trigonal Al2NP (space group P3m1) by PET-OMat-S (machine-learned potential) -> formation energy -0.71 eV per atom
Sc4InAl (space group P-6m2) by DFT-PBEsol -> D(E) averaged from about 0.2 eV below to about 0.2 eV above E_F 1.379 states/eV per atom, arithmetic mean of the Voigt and Reuss shear moduli 44.96 GPa, Hill Young's modulus E_H 112.1 GPa, elastic tensor component C11 138.1 GPa, elastic tensor component C12 63.83 GPa, elastic tensor component C13 30.37 GPa
orthorhombic Cd3MgSe2Te2 (space group Cmm2) by DFT (LDA) -> conduction-band effective mass 0.08 m₀
rhombohedral Cd2Ir3Zr2 (space group R-3m) by DFT-PBEsol -> V/N 18.5 Å^3/atom
trigonal Ca2SrF6 (space group P-31m), +1.6% biaxial strain parallel to (0001), zero out-of-plane strain by DFT-r2SCAN -> lowest q = 0 optical phonon frequency ν_opt (minus sign if imaginary) 76.62 cm-1
monoclinic InSeF (space group C2/m) by rSCAN -> conduction-band effective mass 0.25 m₀
tetragonal MoV5 (space group P4/mmm) by DFT-HSE06 (remark: without LO-TO splitting) -> highest Γ-point phonon frequency 287 cm-1
cubic ZrScSi4 (space group F-43m) by DFT-PBEsol (remark: without LO-TO splitting) -> highest Γ-point phonon frequency 420 cm-1
tetragonal Al3Ni4Hf (space group P4/mmm) by DFT-PBEsol -> lowest q = 0 optical phonon frequency ν_opt (minus sign if imaginary) 102.1 cm-1, phonon-limited basal-plane resistivity at 300 K 21.40 micro-ohm cm, phonon-induced electrical resistivity in the c direction at 300 K 22.62 micro-ohm cm, electron-phonon coupling constant λ 0.417, conduction-electron mean free path at 300 K 5.433 nm
CuAl2-type In2Cu by DFT-PBEsol -> lowest q = 0 optical phonon frequency ν_opt (minus sign if imaginary) 72.64 cm-1
YZrB4 (space group Immm) by DFT-PBEsol -> polycrystalline longitudinal sound velocity 9.206 km s⁻¹, transverse elastic wave velocity in the polycrystal 5.989 km s⁻¹, Debye temperature Θ_D from the average sound velocity 882.2 K
orthorhombic GaAlFe (space group Fdd2) by DFT-PBEsol -> incompressibility 159 GPa
monoclinic HgBa2O2Br2 (space group C2/m) by DFT-HSE06 -> formation energy -2.10 eV per atom
breithauptite (nickel antimonide) by DFT-PBEsol (remark: without LO-TO splitting) -> highest Γ-point phonon frequency 266 cm-1
monoclinic Al2SSe2 (space group Cm) by DFT-r2SCAN -> V/N 24.1 Å^3/atom
zinc selenide, ε_[001] = +1.5%, uniaxial by PET-OMat-S (machine-learned potential) -> V/N 23.7 Å^3/atom; vs lab value: unstrained ZnSe (F-43m): volume 22.55 Å³/atom (diffraction)